According to WC, CdHgZnTe3 in Imm2 has a calculated energy band gap of 0.41 eV.

According to LDA (VWN), the (0001) surface of rhombohedral Li5Sn2 in R-3m (13.2 Å film) has a calculated energy band gap of 0.00 eV.

According to HSE06+D3(BJ)-ATM, trigonal MgCd3Zn2O6 in P3m1 has a calculated energy band gap of 1.83 eV.

According to GGA-PBE, the (11-20) surface of rhombohedral TiTaC in R3m (6.2 Å film) has a calculated energy band gap of 0.00 eV.

At the GGA-PBEsol level, the (100) surface of Sr2ZrTiO6 in I4/m (5.7 Å film) shows a calculated energy band gap of 3.49 eV.

According to PBE+D3, orthorhombic Sr2HgBi2 in Ibam has a calculated energy band gap of 0.00 eV.

According to HSE06@PBE, a two-dimensional (2D) nanosheet of BiSbSeTe2 has a calculated energy band gap of 1.13 eV.

According to GGA-PBE, tetragonal ordered Al0.5In0.5P in P-4m2 has a calculated energy band gap of 1.57 eV. As measured, Al0.5In0.5P (alloy, F-43m) has a smallest direct gap of 2.69 eV (film, 5 K).

According to HSE06@PBE, a sheet of 1T-HfSe2 in P-3m1 (1 layer) has a calculated energy band gap of 1.29 eV. Experiment gives bulk HfSe2 (CdI2 type, P-3m1) a band gap of 1.13 eV (indirect, optical absorption).

At the r²SCAN level, the (11-20) surface of rhombohedral CdZnSeTe in R3m (12.7 Å film) shows a calculated energy band gap of 1.46 eV.

According to GGA-PBE, trigonal ordered Sn0.75Ge0.25 in P3m1 has a calculated energy band gap of 0.00 eV.

According to revPBE, vacancy-ordered double perovskite Cs2SnCl6 has a calculated energy band gap of 2.73 eV. In experiments on it, the band gap is 3.9 eV (vacancy-ordered double perovskite).